Simulation summary

Pd₆Au₂In (space group C2/m); DFT (r2SCAN); formation energy: -0.26 eV/atom
La₈CuSi₂ (space group C2/m); DFT (r2SCAN); formation energy: -0.32 eV/atom
NdCoGe (space group P4/nmm); DFT (r2SCAN); formation energy: -0.61 eV/atom
FeTcF6 (space group P-1); r2SCAN+U; formation energy: -2.52 eV/atom
CsKSeS (space group P3m1); r2SCAN+rVV10; formation energy: -1.12 eV/atom
Zr₂Co (space group Immm); DFT (r2SCAN); formation energy: -0.14 eV/atom; vs observed: Zr2Co (I4/mcm): formation enthalpy -79.19 kJ/mol (298 K, direct synthesis calorimetry)
Sc₂AuSi₂ (space group C2/m); DFT (r2SCAN); formation energy: -0.79 eV/atom
C₁₀H₈AgClN₂ (space group C2/c); r2SCAN+rVV10; formation energy: -0.04 eV/atom
Ba₂Rh₃ (space group Cmce); DFT (r2SCAN); formation energy: -0.20 eV/atom
BaMn₂CmO₆ (space group P4/mmm); r2SCAN+U; formation energy: -2.68 eV/atom
Cs2Cu3AcF12 (space group R-3m); DFT (r2SCAN); formation energy: -2.71 eV/atom
YAg₂Zn₂ (space group I4/mmm); DFT (r2SCAN); formation energy: -0.25 eV/atom